Sr10(PO4)6S (P-3): calculated and measured properties

Volume
- calculated, DFT-r2SCAN: 14.71 Å³/atom
- lab: 14.65 Å³/atom (diffraction)